Calculated properties

Formula, Space group, System, Functional, Remark, Result, measured
tetragonal HfTiS₄, No. 119, -, DFT (r2SCAN), -, formation energy -1.51 eV per atom, -
monoclinic Ta₃Ti₂C₅, No. 12, -1.5% uniaxial deformation along [010], DFT (PBEsol), -, "density of states within about 0.2 eV of the Fermi level 0.299 states/eV per atom; energy relative to the unstrained cell 5.661 meV/atom; uniaxial stress, positive in tension -11.03 GPa", -
rhombohedral NiPt, No. 166, ε_biax = +2% in the (0001) plane, DFT (PBEsol), -, magnetic moment 0.52 μB per atom, "unstrained NiPt (disordered, Fm-3m): saturation moment per atom = 0.25 μB (disordered, vibrating sample magnetometer)"
monoclinic TaWMoP₃, No. 8, "-3% equibiaxial strain in (100), other strain components zero", DFT (PBE), -, "density of states within about 0.2 eV of the Fermi level 0.459 states/eV per atom; energy relative to the unstrained cell 46.54 meV/atom; mean in-plane stress, positive in tension -17.63 GPa", -
hexagonal WMo₃Se₈, No. 187, shear strain of +4.5% between the [0001] and [112̄0] directions, PBE0, -, calculated band gap 1.84 eV, -
ScAlN2, Cm, -1.5% uniaxial strain along [001], PET-OMat-S (machine-learned potential), -, volume 12.3 Å³ per atom, -
body-centered cubic barium metal, -, -, DFT (r2SCAN), -, elastic constant C44 9.34 GPa; Poisson's ratio (Hill average) 0.206; longitudinal speed of sound in a polycrystal 2.173 km/s; transverse speed of sound in a polycrystal 1.321 km/s; elastic Debye temperature 108.2 K, "C44 = 10 GPa (bcc), Poisson's ratio = 0.28 (A2, 298 K), longitudinal speed of sound = 2080 m/s, or 2.08 km/s (295 K), transverse speed of sound = 1.28 km/s, Debye temperature = 111 K (calorimetric, limit T to 0 K)"
TiSi6C7, R3m, -1.5% uniaxial strain along [0001], PET-OMat-S (machine-learned potential), -, "energy relative to the unstrained cell 3.489 meV/atom; uniaxial stress, positive in tension -6.885 GPa", -
trigonal In₂GaSb₃, No. 156, -, DFT (PBEsol), -, volume 32.6 Å³ per atom, -
trigonal Co₅Pd₃SiGe₃, No. 156, in the Co₅Ni₃SiGe₃ lattice, DFT (PBE), -, density of states within about 0.4 eV of the Fermi level 0.679 states/eV per atom; spin polarisation near the Fermi level -12.19 %; largest spin moment on one atom 0.484 μB, -
trigonal InGa₂P₂As, No. 156, pressure: 2 GPa, PET-MAD-S 1.6 (machine-learned potential), -, volume 22.2 Å³ per atom, -
TiO2(B), C2/m, +2.4% biaxial strain in the (001) plane, GFN1-xTB (tight binding), doubtful, hole mass (harmonic mean over directions) 2.804 m_e, "unstrained TiO2 (anatase, I41/amd): hole mass = 0.8 m_e"
orthorhombic Fe₃Co₂Ni, No. 65, ε_biax = -0.75% in the (010) plane, DFT (PBE), -, lattice constant a 3.878 Å; lattice constant b 11.81 Å; lattice constant c 2.982 Å; density 8.364 g/cm³; mean distance to the nearest neighbour 2.447 Å; shortest distance from Co to its first shell of neighbours 2.447 Å, -
rhombohedral WSSe, No. 160, ε_biax = +1.5% in the (0001) plane, SevenNet-l3i5+D3(BJ) (machine-learned potential), -, volume 18.6 Å³ per atom, -
InSbSeTe₂, -, sheet, revPBE, doubtful, electron affinity 4.91 eV, -
orthorhombic MnCoB₂, No. 31, -0.5% uniaxial deformation along [100], PET-OMat-S (machine-learned potential), -, "energy relative to the unstrained cell 0.202 meV/atom; uniaxial stress, positive in tension -1.593 GPa", -
In₆TeS₅, -, sheet, DFT (PBEsol), doubtful, hole mass (harmonic mean over directions) 3.470 m_e, -
tetragonal Co₃Au₃Sb₂, No. 99, -, DFT (PBEsol), -, lattice constant a 3.957 Å; lattice constant c 8.025 Å; density 13.37 g/cm³; mean distance to the nearest neighbour 2.648 Å, -
Ni3FeSi4, R3, -, MACE-MPA-0 (machine-learned potential), -, bulk modulus 206 GPa, -
orthorhombic Ga₃Al₂As₂Sb₃, No. 44, shear strain of +1.8% between the [001] and [010] directions, HSE06@PBE, -, calculated smallest direct gap 0.988 eV, -
L-SbOF, Pnma, -, HSE06@PBE, -, calculated band gap 4.18 eV, -
orthorhombic WRuO₄, No. 65, -, DFT (PBE), -, lattice constant a 6.817 Å; lattice constant b 6.909 Å; lattice constant c 2.830 Å; density 8.692 g/cm³; mean distance to the nearest neighbour 1.977 Å; shortest distance from O to its first shell of neighbours 1.939 Å, -
trigonal Mo₃CrS₄Se₄, No. 156, -0.8% uniaxial deformation along [112̄0], GFN1-xTB (tight binding), doubtful: it relaxed to a cell whose proportions differ from the given one's by over 8%, volume 17.9 Å³ per atom, -
cubic Heusler Mn₃Ga, -, -, PET-OMat-S (machine-learned potential), not the ground state, bulk modulus 149 GPa, -